Calculated properties

At the DFT (r2SCAN) level, SnSb (tin antimonide) (P6/mmm) shows a theoretical band gap of 0.00 eV. When SnSb (phase not stated) is measured, the band gap is 0 eV (a metal, no gap). According to DFT (r2SCAN), AlB2-type NbB2 (P6/mmm) (+0.5% uniaxial strain along [1-100]) has a density of states within about 0.2 eV of the Fermi level of 0.326 states/eV per atom, a mean Fermi velocity of 8.507 10⁵ m/s, an energy relative to the unstrained cell of 0.416 meV/atom and a uniaxial stress, positive in tension of 2.715 GPa. According to DFT (PBE), MoWO$_6$ (P4mm) (ε_[100] = -1.5%, uniaxial) has an energy relative to the unstrained cell of 2.134 meV/atom and a uniaxial stress, positive in tension of -3.101 GPa. According to DFT (PBE), Pd2GeSi (P21/m) (+1.5% uniaxial strain along [010]) has a longest distance from Pd to its first shell of neighbours of 3.116 Å. At the DFT (PBEsol) level, BaS (P63/mmc) (started as wurtzite) shows an energy relative to the rocksalt structure of 129.0 meV/atom. According to DFT (PBEsol), Ga4AlP4As (R3m) has an electron effective mass of 0.37 m_e. At the MACE-MPA-0 (machine-learned potential) level, Ba$_2$SrTi$_3$O$_9$ (P4mm) shows a volume of 13.0 Å³/atom. According to AM05, a freestanding sheet of WSSe (biaxial strain ε$_∥$ = +3%) (remark: without LO-TO splitting) has a highest zone-center phonon of 403 cm-1. At the optB88-vdW level, TiSn$_3$S$_5$Se$_3$ (Pm) shows a volume of 24.0 Å³/atom. At the PET-OMat-S (machine-learned potential) level, WMoCo6 (P4/mmm) shows an elastic constant C44 of 159.6 GPa, a Poisson's ratio (Hill average) of 0.285, a longitudinal speed of sound in a polycrystal of 6.013 km/s, a transverse speed of sound in a polycrystal of 3.295 km/s and an elastic Debye temperature of 484.2 K. At the MACE-MPA-0 (machine-learned potential) level, Sr$_2$ZrPbO$_6$ (P4/mmm) shows a formation energy of -2.56 eV/atom. At the vdW-DF-C09 level, CdSnSb2 (P3m1) (+2% uniaxial strain along [0001]) shows a density of states within about 0.2 eV of the Fermi level of 0.272 states/eV per atom, an energy relative to the unstrained cell of 2.390 meV/atom and a uniaxial stress, positive in tension of 1.026 GPa. At the DFT (PBE) level, LuNi$_5$ (P6/mmm) (ε_[1-100] = +2%, uniaxial) shows a mean transverse strain of -0.541 %. According to revPBE, Ti2VMn2Zn3 (Amm2) (+3% biaxial strain in the (001) plane) (remark: doubtful) has a density of states within about 0.2 eV of the Fermi level of 0.718 states/eV per atom, a spin polarisation near the Fermi level of 18.58 % and a largest spin moment on one atom of 2.542 μB. According to DFT-LDA, PtCu (Pm-3m) has a volume of 12.8 Å³/atom. According to r²SCAN+rVV10, IrNi$_3$Si$_4$ (R3) has a volume of 11.6 Å³/atom. At the DFT (r2SCAN) level, Co$_3$Ni$_3$Cd$_2$N$_2$ (Pmmm) (uniaxial [100] strain of +4.5%, laterally clamped) shows a magnetic moment of 0.50 μB/atom. According to GW (G0W0@PBE), BrF$_3$ (bromine(III) fluoride) (Cmc2$_1$) has a theoretical band gap of 5.13 eV. At the DFT (PBEsol) level, Mn3CuZn4 (Cmmm) shows a volume of 12.7 Å³/atom. According to GW (G0W0@PBEsol), wurtzite SiGe (P63mc) (+1.2% uniaxial strain along [11-20]) has a theoretical smallest direct gap of 0.866 eV. At the Stillinger-Weber (force field) level, Hg$_6$SSe$_5$ (R3) shows a lowest optical phonon at the zone centre (negative if imaginary) of 46.74 cm⁻¹. According to DFT (PBEsol), TaNbC2 (P4/mmm) has a density of states within about 0.2 eV of the Fermi level of 0.329 states/eV per atom, a mean Fermi velocity of 8.751 10⁵ m/s, a shear modulus (Hill average) of 226.6 GPa, a Young's modulus (Hill average) of 554.3 GPa, an elastic constant C11 of 623.1 GPa and an elastic constant C12 of 243.3 GPa. According to DFT (PBEsol), MgZn$_3$O$_4$ (P3m1) (-1.2% biaxial strain parallel to (11-20)) has a hole mass (harmonic mean over directions) of 0.727 m_e, an energy relative to the unstrained cell of 2.015 meV/atom and a mean in-plane stress, positive in tension of -2.068 GPa. According to DFT (PBEsol), rutile (titanium(IV) oxide) (-0.75% biaxial strain parallel to (001)) has a strain normal to the (001) plane of 0.508 %. At the DFT (PBEsol) level, TaNb5C3N3 (Cm) shows a theoretical band gap of 0.00 eV. According to PET-OMAD-S (machine-learned potential), Ge$_7$C (C2/m) has an elastic Debye temperature of 358.8 K. According to DFT (PBEsol), anatase-type tin(IV) oxide (I4$_1$/amd) has an energy relative to the P63/mmc structure of -457.2 meV/atom. At the MACE-MPA-0 (machine-learned potential) level, tetragonal tungsten silicide (-1% biaxial strain parallel to (001)) shows a volume of 13.3 Å³/atom. Measurements on unstrained WSi2 (I4/mmm) find a volume of 13.48 Å³/atom (diffraction). At the SevenNet-l3i5+D3(BJ) (machine-learned potential) level, InGaSe2 (R3m) shows a lowest optical phonon at the zone centre (negative if imaginary) of 33.68 cm⁻¹. According to DFT (PBEsol), In$_3$PAsSb (Cm) has a mean distance from the In site to its 4 nearest neighbours of 2.670 Å. According to PET-OMAD-S (machine-learned potential), Pb$_6$Zn$_2$S$_3$Se$_5$ (Pm) (remark: without LO-TO splitting) has a highest zone-center phonon of 317 cm-1. At the DFT (PBEsol) level, SiSn (Cm) (remark: doubtful) shows a density of states within about 0.2 eV of the Fermi level of 0.077 states/eV per atom.